DFT results

| Formula | Symmetry | Functional | Result | measured |
|---|---|---|---|---|
| Cs2PbGeBr6 | P4/mmm | GGA-PBE | D_calc 4.296 g/cm3; average nearest-neighbour interatomic distance 3.089 Å; a-axis length 5.845 Å; unit-cell parameter c 11.60 Å; average distance from the Br site to its 2 nearest neighbors 2.915 Å | - |
| Ge2HfN4 | Pm | r²SCAN | D_calc 6.550 g/cm3; average nearest-neighbour interatomic distance 1.867 Å; a-axis length 8.157 Å; unit-cell parameter b 3.192 Å; unit-cell parameter c 8.292 Å; cell angle beta (conventional cell) 116.9 deg | - |
| InGaPSb | P3m1 | GGA-PBE | D_calc 4.973 g/cm3; average nearest-neighbour interatomic distance 2.518 Å; a-axis length 4.290 Å; unit-cell parameter c 7.065 Å; average distance from the Ga site to its 4 nearest neighbors 2.593 Å | - |
| La2PdCuSi4 | Amm2 | GGA-PBEsol | D_calc 6.183 g/cm3; average nearest-neighbour interatomic distance 2.596 Å; a-axis length 6.498 Å; unit-cell parameter b 4.008 Å; unit-cell parameter c 11.55 Å; average distance from the Cu site to its 6 nearest neighbors 2.446 Å | - |
| Hf2HgN2 | P4mm | GGA-PBE | D_calc 10.08 g/cm3; average nearest-neighbour interatomic distance 2.195 Å; a-axis length 4.232 Å; unit-cell parameter c 5.388 Å; average distance from the Hf site to its 4 nearest neighbors 2.163 Å | - |
| In4GaNAs4 | I4mm | GGA-PBE | D_calc 6.509 g/cm3; average nearest-neighbour interatomic distance 2.541 Å; a-axis length 3.878 Å; unit-cell parameter c 28.59 Å; average distance from the N site to its 6 nearest neighbors 2.526 Å | - |
| tungsten mononitride | P6_3/mmc | GGA-PBEsol | D_calc 16.39 g/cm3; average nearest-neighbour interatomic distance 2.161 Å; a-axis length 2.836 Å; unit-cell parameter c 11.51 Å; average distance from the W site to its 6 nearest neighbors 2.180 Å | WN (phase not stated): density = 15940 kg/m³, or 15.94 g/cm³ |
| antimony | P4/mmm | GGA-PBE | D_calc 6.741 g/cm3; average nearest-neighbour interatomic distance 3.091 Å; a-axis length 3.115 Å; unit-cell parameter c 3.091 Å; average distance from the Sb site to its 6 nearest neighbors 3.107 Å | Sb (R-3m): density = 6.69 g/cm³ (300 K) |
| PZO | Cmcm | GGA-PBEsol | D_calc 8.241 g/cm3; average nearest-neighbour interatomic distance 2.185 Å; a-axis length 8.166 Å; unit-cell parameter b 8.270 Å; unit-cell parameter c 8.269 Å; mean radius of the first coordination shell around the lead site 2.759 Å | PbZrO3 (Pbam): density = 8.3 g/cm³ |
| LaNi2Ge2 | I4/mmm | GGA-PBE | D_calc 7.559 g/cm3; average nearest-neighbour interatomic distance 2.569 Å; a-axis length 4.217 Å; unit-cell parameter c 9.919 Å; average distance from the Ge site to its 5 nearest neighbors 2.454 Å | a = 4.186, c = 9.904 Å (ThCr2Si2-type body-centred tetragonal, 300 K, powder XRD) |
| TlH2F | P4/mmm | GGA-PBE | D_calc 5.501 g/cm3; average nearest-neighbour interatomic distance 2.017 Å; a-axis length 3.839 Å; unit-cell parameter c 4.617 Å; average distance from the Tl site to its 4 nearest neighbors 1.919 Å | - |
| CuAgB2C2 | P-3m1 | GGA-PBEsol | D_calc 6.224 g/cm3; average nearest-neighbour interatomic distance 1.906 Å; a-axis length 2.732 Å; unit-cell parameter c 8.961 Å; average distance from the Cu site to its 12 nearest neighbors 2.406 Å | - |
| KLaTi2O6 | Amm2 | GGA-PBEsol | D_calc 5.208 g/cm3; average nearest-neighbour interatomic distance 2.087 Å; a-axis length 7.805 Å; unit-cell parameter b 5.496 Å; unit-cell parameter c 5.496 Å; average distance from the Ti site to its 6 nearest neighbors 1.954 Å | - |
| AsAlN2 | P3m1 | GGA-PBE | D_calc 3.694 g/cm3; average nearest-neighbour interatomic distance 1.924 Å; a-axis length 3.108 Å; average distance from the As site to its 4 nearest neighbors 2.304 Å | - |
| germanium monohydride | P4_2/mmc | GGA-PBEsol | D_calc 5.267 g/cm3; average nearest-neighbour interatomic distance 2.058 Å; a-axis length 2.756 Å; unit-cell parameter c 6.112 Å; average distance from the Ge site to its 4 nearest neighbors 2.058 Å | - |
| LiYTe2 | R-3m | GGA-PBEsol | D_calc 5.302 g/cm3; average nearest-neighbour interatomic distance 3.003 Å; a-axis length 4.276 Å; unit-cell parameter c 20.83 Å; average distance from the Y site to its 6 nearest neighbors 3.049 Å | - |
| Rb3LiGe4 | Pnma | GGA-PBEsol | D_calc 3.667 g/cm3; average nearest-neighbour interatomic distance 2.948 Å; a-axis length 7.866 Å; unit-cell parameter b 9.943 Å; unit-cell parameter c 12.83 Å; mean radius of the first coordination shell around the rubidium site 3.907 Å | - |
| c-hafnia | - | GGA-PBEsol | D_calc 11.05 g/cm3; average nearest-neighbour interatomic distance 2.174 Å; a-axis length 5.021 Å; average distance from the Hf site to its 8 nearest neighbors 2.174 Å | density = 10.43 g/cm³ (cubic), a = 5.12 Å (fluorite) |
| BAl3AsSb3 | R3m | GGA-PBE | D_calc 4.314 g/cm3; average nearest-neighbour interatomic distance 2.476 Å; a-axis length 4.147 Å; unit-cell parameter c 41.24 Å; average distance from the B site to its 4 nearest neighbors 2.446 Å | - |
| NiFe | R-3m | GGA-PBE | D_calc 8.399 g/cm3; average nearest-neighbour interatomic distance 2.516 Å; a-axis length 2.516 Å; unit-cell parameter c 12.39 Å; min. NN distance for Ni 2.516 Å | NiFe (tetrataenite, P4/mmm): density = 8.28 g/cm³ |
| MgZnO2 | P3m1 | GGA-PBEsol | D_calc 4.272 g/cm3; average nearest-neighbour interatomic distance 1.971 Å | - |
| zinc blende ZnS | F-43m | GGA-PBEsol | D_calc 4.226 g/cm3; average nearest-neighbour interatomic distance 2.317 Å; a-axis length 5.350 Å; average distance from the S site to its 4 nearest neighbors 2.317 Å | density = 4.04 g/cm³ (sphalerite, CVD material), a = 5.41 Å (quoted from Landolt-Börnstein) |
| LiNbTeO6 | R3 | GGA-PBE | D_calc 5.079 g/cm3; average nearest-neighbour interatomic distance 1.935 Å; a-axis length 5.189 Å; average distance from the Te site to its 6 nearest neighbors 1.941 Å | - |
| Ga2AlSb3 | P3m1 | GGA-PBE | D_calc 4.903 g/cm3; average nearest-neighbour interatomic distance 2.689 Å; a-axis length 4.397 Å; unit-cell parameter c 10.76 Å; average distance from the Sb site to its 4 nearest neighbors 2.691 Å | - |
| PbGeSi2O8 | C2 | GGA-PBEsol | D_calc 4.260 g/cm3; average nearest-neighbour interatomic distance 1.689 Å; a-axis length 6.956 Å; unit-cell parameter b 6.997 Å; unit-cell parameter c 7.432 Å; cell angle beta (conventional cell) 90.24 deg | - |
| LaNi2P2 | I4/mmm | GGA-PBE | D_calc 6.810 g/cm3; average nearest-neighbour interatomic distance 2.470 Å; a-axis length 4.010 Å; unit-cell parameter c 9.652 Å; average distance from the P site to its 5 nearest neighbors 2.354 Å | a = 4.01, c = 9.604 Å (295 K, X-ray diffraction) |
| Cu2ClI | R-3m | GGA-PBE | D_calc 5.861 g/cm3; average nearest-neighbour interatomic distance 2.716 Å; a-axis length 3.918 Å; unit-cell parameter c 18.51 Å; average distance from the Cu site to its 6 nearest neighbors 2.739 Å | - |
| tungsten triselenide | P4/ncc | r²SCAN+D3(BJ) | D_calc 6.113 g/cm3; average nearest-neighbour interatomic distance 2.345 Å; a-axis length 6.174 Å; unit-cell parameter c 11.99 Å; min. NN distance for W 2.238 Å | - |
| AuAlCl4 | R-3m | PBE+D3(BJ) | D_calc 4.787 g/cm3; average nearest-neighbour interatomic distance 2.575 Å; a-axis length 3.704 Å; unit-cell parameter c 32.04 Å; average distance from the Cl site to its 3 nearest neighbors 2.575 Å | - |
| GeTi3O8 | P-4m2 | GGA-PBEsol | D_calc 4.248 g/cm3; average nearest-neighbour interatomic distance 1.910 Å; a-axis length 3.733 Å; unit-cell parameter c 9.655 Å; average distance from the Ge site to its 6 nearest neighbors 1.904 Å | - |
| WAlCrN3 | R32 | GGA-PBEsol | D_calc 9.455 g/cm3; average nearest-neighbour interatomic distance 2.053 Å; a-axis length 4.803 Å; unit-cell parameter c 16.08 Å; average distance from the Al site to its 6 nearest neighbors 2.074 Å | - |
| Au2AgSn | Fm-3m | GGA-PBEsol | D_calc 13.81 g/cm3; average nearest-neighbour interatomic distance 2.894 Å; a-axis length 6.683 Å; average distance from the Ag site to its 8 nearest neighbors 2.894 Å | - |